Computed values

hybrid DFT (HSE06) predicts that a vacancy on the O sublattice (V_O) in fergusonite holmium tantalate (C2/c) (site (0.24, 0.47, 0.21), multiplicity 8, Wyckoff letter f) (remark: 4f levels left out) has a trap level E_t − E_v (-1/-2) of 5.59 eV and a trap depth E_c − E_t (-1/-2) of 0.13 eV. HSE06 with spin–orbit coupling gives orthorhombic ordered Sn0.5Ge0.5Te (Pnma) an intrinsic σ/τ at room temperature of 0.00034 ×10¹⁸ per Ω m s, an intrinsic σ/τ at 600 K of 0.084 ×10¹⁸ per Ω m s and an intrinsic σ/τ at 900 K of 0.67 ×10¹⁸ per Ω m s. DFT (r2SCAN) predicts that tetragonal NbPt2Cu (I4/mmm) has an electric field gradient V_zz at Pt of -4.58 ×10²¹ V/m² and an asymmetry parameter of the electric field gradient at Pt of 0.00. r²SCAN with HSE06 band edges predicts that Cl on the O site (Cl_O) in B1 cadmium oxide (at the defect's most favorable μ limit) (remark: further charges may be stable) has a formation energy at the VBM for charge state +1 of -0.69 eV and a formation energy at the VBM for charge state 0 of 0.21 eV. r²SCAN shifted to the HSE06 gap predicts that monoclinic AgClF (C2/c) has a direct-transition absorption coefficient α(589 nm) of 94 per μm. DFT (r2SCAN) gives the 197Au Mössbauer parameters of tetragonal Ni2Au2In (P4/mbm) a quadrupole splitting ΔE_Q of Au of 2.07 mm/s, an electric field gradient V_zz at Au of 18.6 ×10²¹ V/m² and an asymmetry parameter of the electric field gradient at Au of 0.55. HSE06 with spin–orbit coupling gives orthorhombic Ca2CdP2 (Cmc21) an intrinsic electron or hole concentration at 900 K of 3.1e+14 cm⁻³. r²SCAN+rVV10 predicts that tetragonal Cu2HgGeS4(110) covered by monoclinic Lu2WO6(001) has an ideal work of separation (W_sep) of 0.69 J/m^2. DFT (r2SCAN) gives monoclinic LuP3O9 (lutetium metaphosphate) (Cc) a root-mean-square displacement of Lu along one axis at 298 K of 0.084 angstrom, a root-mean-square displacement of P along one axis at 298 K of 0.087 angstrom and a root-mean-square displacement of O along one axis at 298 K of 0.123 angstrom. r²SCAN+rVV10 gives SiO2(100) (I-42d) covered by cubic MgAg(100) (remark: this method failed a lab check: work of separation) an ideal work of separation (W_sep) of 1.30 J/m^2. DFT (r2SCAN) predicts that tetragonal ZrNbMn2 (P4/mmm) has an elastic tensor component C33 of 138 GPa. r²SCAN with spin–orbit coupling predicts that VPd9Sb2 (P4/mmm) has an orbital magnetic moment of vanadium with spins along c of -0.004 μB and an orbital moment μ_L of V for spins parallel to the a axis of 0.009 μB. r²SCAN with spin–orbit coupling predicts that orthorhombic NbCrB3 (Cmcm) has an anisotropy constant K of 0.054 MJ/m³ and a magnetic anisotropy energy (MAE) of 0.015 meV per magnetic atom. r²SCAN+rVV10 gives In(101) on KCl(001) (rock salt structure) an interfacial spacing d of 3.42 angstrom. r²SCAN with spin–orbit coupling gives conduction-band electrons in trigonal Sr5Ta4O15 (P-3c1) a (S²σ/τ)_max at room temperature subject to abs(S) ≥ 100 μV/K of 4.1 ×10¹⁰ W/(m K² s). r²SCAN+rVV10 predicts that the 197Au Mössbauer spectrum of AuScTe2 (P21/c) has a quadrupole splitting ΔE_Q of Au of 2.34 mm/s, an electric field gradient V_zz at Au of 20.9 ×10²¹ V/m² and an asymmetry parameter of the electric field gradient at Au of 0.57. r²SCAN with spin–orbit coupling gives conduction-band electrons in trigonal W3Se2S4 (P3m1) (remark: The undoped crystal's own electrons and holes change the coefficient by 10 μV/K or more up to 10¹⁸ per cm³ at 900 K, and the second set's often at heavier doping and lower temperature too. Those values hang on the gap, and on giving electrons and holes the same relaxation time. r2SCAN usually makes a gap too narrow. HSE06 gives these bands a gap of 1.06 eV) a peak thermoelectric power factor per relaxation time at room temperature of 12 ×10¹⁰ W/(m K² s), a peak thermoelectric power factor per relaxation time at 600 K of 34 ×10¹⁰ W/(m K² s) and a peak thermoelectric power factor per relaxation time at 900 K of 57 ×10¹⁰ W/(m K² s). DFT (r2SCAN) predicts that the 197Au Mössbauer parameters of rhombohedral Ca4Ag2AuIn (R-3m) has a quadrupole splitting ΔE_Q of Au of 0.56 mm/s, an electric field gradient V_zz at Au of 5.29 ×10²¹ V/m² and an asymmetry parameter of the electric field gradient at Au of 0.00. DFT (r2SCAN) gives orthorhombic CoNi2Pd6 (Fmmm) an electric field gradient V_zz at Co of 4.49 ×10²¹ V/m², an asymmetry parameter of the electric field gradient at Co of 0.12, an absolute value of the nuclear quadrupole coupling constant of cobalt of 45.6 MHz, a maximum cobalt nuclear quadrupole resonance (NQR) frequency of 9.76 MHz, an electric field gradient V_zz at Ni of 6.68 ×10²¹ V/m² and an asymmetry parameter of the electric field gradient at Ni of 0.04. r²SCAN with HSE06 band edges gives Cl on O's site in La2OSeF2 (R-3m) (in the growth that favours it most) a formation energy at the VBM for charge state +1 of -1.35 eV. HSE06 with spin–orbit coupling gives holes in hexagonal SrIn2N2 (P63/mmc) a S at carrier concentration 1e+21 cm⁻³ and T = 300 K of 34 μV K⁻¹. r²SCAN+U predicts that orthorhombic SrEuHf2O6 (Cmmm) has an AFM ordering temperature (T_N) of 1.1 K, a magnetic ordering temperature in the mean-field approximation of 1.6 K, a Weiss temperature θ_W of 0.55 K, a total magnon bandwidth W_mag of 0.20 meV, a maximum spin wave speed c_max of 0.033 km s⁻¹ and a minimum spin-wave velocity of 0.02 km s⁻¹. r²SCAN with spin–orbit coupling predicts that tetragonal Mn3Co4Ge (I4/mmm) has an orbital magnetic moment of cobalt with spins along c of 0.024 μB and an orbital moment μ_L of Co for spins parallel to the a axis of 0.023 μB. r²SCAN shifted to the HSE06 gap gives tetragonal Na2BiF6 (P42/mnm) a calculated absorption onset relative to the band gap of 0.03 eV, a threshold energy for direct absorption of 10 per micrometer of 1.60 eV, a direct-transition absorption coefficient α(589 nm) of 0.00 per μm and a theoretical maximum power conversion efficiency of a 0.5 μm thick solar cell from direct absorption of 11.4 %. r²SCAN+rVV10 predicts that the Ru(0001)/LiGaO2(100) interface (remark: this method failed a lab check: a work of adhesion's change between two substrates) has a separation work of 1.54 J/m^2, a work of adhesion (limited to the metal's work of cohesion) of 1.54 J/m^2 and a contact angle (CA) of 122 °. G₀W₀@PBE gives orthorhombic BaV2O5(SeO3) (Pnma) (single point on the r2SCAN geometry) a calculated E_g of 3.51 eV. Experiment gives BaV2O5(SeO3) (Pnma) a band gap of 2.13 eV (powder, UV-vis diffuse reflectance). HSE06 with spin–orbit coupling gives holes in monoclinic TcO3F (pertechnetyl fluoride) (P21/c) (remark: The holes are so heavy that they may hop rather than move in bands, which the calculation assumes) a peak thermoelectric power factor per relaxation time at 600 K of 18 ×10¹⁰ W/(m K² s) and a peak thermoelectric power factor per relaxation time at 900 K of 18 ×10¹⁰ W/(m K² s). DFT (r2SCAN) predicts that monoclinic CuAu2Zn8 (C2/m) has an absolute value of the nuclear quadrupole coupling constant of gold of 120 MHz and a maximum gold nuclear quadrupole resonance (NQR) frequency of 62.8 MHz. r²SCAN+rVV10 gives rhombohedral BaSrMgPd (R3m) a density of states at the Fermi level of 0.47 per eV per atom and an unenhanced Sommerfeld coefficient γ of 4.40 mJ/(mol K²). DFT (r2SCAN) predicts that the 197Au Mössbauer parameters of tetragonal SrMg2PtAu (I4mm) has a quadrupole splitting ΔE_Q of Au of -2.81 mm/s, an electric field gradient V_zz at Au of -26.4 ×10²¹ V/m² and an asymmetry parameter of the electric field gradient at Au of 0.00. GW (G₀W₀@r²SCAN) predicts that Ag2ZnIn2S5 (Cm) has a calculated minimum direct band gap of 1.51 eV, a bandgap calculated with spin–orbit coupling (SOC) of 1.50 eV and a calculated minimum vertical band gap in the presence of SOC of 1.50 eV. DFT (r2SCAN) gives the 193Ir Mössbauer parameters of tetragonal CrNi6Ir (I4/mmm) a quadrupole splitting ΔE_Q of Ir of -1.82 mm/s, an electric field gradient V_zz at Ir of -11.8 ×10²¹ V/m² and an asymmetry parameter of the electric field gradient at Ir of 0.00.